As measured, unstrained C1 Ca1 N2 (R-3m) has a volume of 14.54 Å³/atom (diffraction). At the DFT-PBEsol level, C1 Ca1 N2 (No. 166) (under uniaxial strain of +1.5% in the [0001] direction) shows a volume of 14 Å³ per atom.